DFT results

* orthorhombic Sc3InAlN5 [Imm2]: PET-OMat-S (machine-learned potential) lowest zone-centre optic mode frequency (negative when imaginary) -138.2 cm⁻¹
* monoclinic ordered Ba0.25Sr0.75F2 [C2/m]: DFT (PBEsol) lattice parameter a 13.73 Å, lattice constant b 4.141 Å, lattice constant c 7.187 Å, crystallographic density D_x 4.555 g/cm^3, average nearest-neighbor distance ⟨d_NN⟩ 2.504 Å, angle between the a and c axes of the conventional cell 99.88 degrees
* trigonal GeSi5 [P3m1]: Tersoff (force field) atomic volume 20.4 Å³ per atom
* 8H-ZnS [P6_3mc], -1% biaxial strain in the (0001) plane: Stillinger-Weber (force field) atomic volume 19.6 Å³ per atom [expt.: unstrained ZnS (8-layer polytype, P63mc): volume 19.71 Å³/atom (diffraction)]
* Ti2Nb3WN6 [P3m1]: SevenNet-l3i5 (machine-learned potential) (remark: without LO-TO splitting) highest phonon wavenumber at q = 0 (without LO–TO splitting) 607 cm⁻¹
* tetragonal Cs2CdSnCl6 [P4/mmm]: DFT (PBE) m_h* (harmonic average over directions) 0.202 m₀
* monoclinic ordered Hf0.6Zr0.4S2 [C2/m], +1% uniaxial strain along [010]: DFT (PBE) m_h* (harmonic average over directions) 0.678 m₀
* BVO4 [I-4], +1.6% uniaxial strain along [110]: vdW-DF atomic volume 14.4 Å³ per atom
* trigonal YCd2Ge2 [P-3m1], on the lattice of YAl2Ge2: DFT (PBE) product of resistivity and electron mean free path along the c direction 13.91 10⁻¹⁶ Ω m²
* rhombohedral ordered In0.5Al1.5O3 [R32]: DFT (PBEsol) atomic volume 9.5 Å³ per atom
* Cd4Se3Te [P3m1]: DFT (PBEsol) shear modulus (VRH average) 13.95 GPa, polycrystalline Young's modulus (Hill) 38.19 GPa, C11 67.86 GPa, C12 41.68 GPa, C13 34.81 GPa, C33 77.32 GPa
* antifluorite Mg2Sn [Fm-3m]: DFT-LDA atomic volume 24.5 Å³ per atom [expt.: volume 25.80 Å³/atom (diffraction)]
* orthorhombic In6AlGaSe8 [Amm2]: DFT (PBEsol) conduction-band effective mass 0.42 m₀
* hexagonal ordered Zr0.5Ti0.5S2 [P-6m2]: PBE+D3(BJ) (remark: doubtful) DOS near E_F (about ±0.2 eV) 0.293 states/eV per atom
* monoclinic SnO2 [C2], -2% biaxial strain in the (001) plane: DFT (PBEsol) d_max from O to its first coordination shell 1.970 Å, out-of-plane strain normal to (001) 2.122 %
* orthorhombic NdV2Fe10 [Immm]: DFT (PBE) atomic volume 13.2 Å³ per atom
* trigonal HgAs2O6 [P-31m]: vdW-DF shear modulus (VRH average) 39.73 GPa, polycrystalline Young's modulus (Hill) 106.2 GPa, C11 235.4 GPa, C12 107.6 GPa, C13 57.22 GPa
* alpha-WO3 [P4/nmm], -1.5% biaxial strain in the (001) plane: DFT (PBEsol) (remark: doubtful) m_h* (harmonic average over directions) 1.597 m₀
* tetragonal Cu2CoSiTe4 [I-42m]: DFT (PBE) (remark: not the ground state) DOS near E_F (about ±0.2 eV) 0.552 states/eV per atom, electron spin polarization in an energy window around E_F -40.38 %, largest on-site spin moment 1.840 μB
* hexagonal Na6CSe [P-6m2]: SCAN (remark: doubtful: it includes the strain energy of another functional's geometry) formation enthalpy 0.05 eV per atom
* rhombohedral CrTiCN [R3m], -3% biaxial strain in the (0001) plane: r2SCAN meta-GGA DOS near E_F (about ±0.2 eV) 0.478 states/eV per atom, average v_F 3.502 10⁵ m/s, electron spin polarization in an energy window around E_F 45.50 %
* monoclinic Sn3Ge5Se7Te [Pm]: DFT-LDA formation enthalpy -0.23 eV per atom
* monoclinic Sc2InGaO6 [Cm], Cm order with 57% unlike pairs: DFT (PBE) atomic volume 13.1 Å³ per atom
* trigonal YAlBN3 [P3m1]: r2SCAN meta-GGA conduction-band effective mass 0.26 m₀